First-principles data

Within r²SCAN+rVV10, Cr1 Te2 Tl1 in P-3m1 is found to have a K_0 of 44 GPa. Within r²SCAN+rVV10, Cr1 Mn3 N5 W1 in P21 is found to have a volume per atom of 12 Å³/atom. Br1 F2 I1 Sr2 in P4mm was studied in r²SCAN+rVV10, where its magnetization M equals 0.0 μ_B/atom. Rb1 Sb1 Sn1 in P63mc was studied in r²SCAN+rVV10, where its magnetization M equals 0.0 μ_B/atom. CsSrBr2Cl in Cmcm was studied in HSE, where its calculated E_g (direct) equals 5.98 eV. Within PBEsol+DMFT at 600 K, Ba3 O9 Tc2 Ti1 in P4/mmm (double counting: following, kelvin: 600) is found to have a smaller of the magnetic-ion shares of the valence and conduction band edge states in DMFT, taken as 0 when no gap exists or a wide band sets it of 62 %. Mg1 Ru2 Sb1 in I4/mmm was studied in r²SCAN, where its magnetization M equals 0.0 μ_B/atom. B27 Bi8 F9 O36 in P1 was studied in r²SCAN+rVV10, where its ρ equals 4.30 g/cc, its energy relative to the most stable decomposition products equals 47 meV per atom, its energy of cohesion equals 6.11 eV per atom and its total DOS at the Fermi energy equals 0.00 per eV per atom. TiMnRh4Al2 in P4/mmm was studied in r²SCAN+rVV10, where its magnetization M equals 0.6 μ_B/atom. SrNdNiO4 in I4mm was studied in GGA-PBE, where its ρ equals 6.54 g/cc, its energy relative to the most stable decomposition products equals -1 meV per atom and its total DOS at the Fermi energy equals 0.18 per eV per atom. Within r²SCAN, iron(III) phosphate in I-4 is found to have a volume per atom of 17 Å³/atom. In the lab, FePO4 (P3121) shows a volume of 13.94 Å³/atom (diffraction). Fe4F13 in Cm was studied in PBE+U, where its volume per atom equals 14 Å³/atom. O12 Si1 Th3 Ti2 in C2/c was studied in r²SCAN, where its magnetization M equals 0.0 μ_B/atom. Within r²SCAN, H2 N2 V1 in P-3m1 is found to have a volume per atom of 8 Å³/atom. Within HSEsol, caesium germanium chloride in P63mc is found to have an E_f of -1.4 eV per atom. Sb2 Se6 Sn1 Tl2 in P-3 was studied in r²SCAN+rVV10, where its volume per atom equals 30 Å³/atom. silylsodium in Pnma was studied in HSE, where its calculated E_g (direct) equals 2.56 eV. Within GGA-PBEsol, Pa2OsAs in R-3m is found to have a magnetization M of 0.0 μ_B/atom. O1 Sb2 Yb4 in I4/mmm was studied in r²SCAN+rVV10, where its K_0 equals 63 GPa. Al1 Na1 S2 in Pmc21 was studied in HSEsol, where its magnetization M equals 0.0 μ_B/atom. Ag2 Cu1 P1 S4 in Pmn21 was studied in r²SCAN+rVV10, where its volume per atom equals 20 Å³/atom. Within r²SCAN, Ag1 Cu2 Na1 Se2 in P4mm is found to have a ρ of 6.38 g/cc and an energy of cohesion of 3.21 eV per atom. Within r²SCAN, Ag6 Lu1 Na1 O8 in Pm-3 is found to have a volume per atom of 13 Å³/atom. Within r²SCAN, Na2Ba2Au12Ga3 in C2/m is found to have a ρ of 12.41 g/cc, an energy of cohesion of 3.34 eV per atom and a total DOS at the Fermi energy of 0.35 per eV per atom.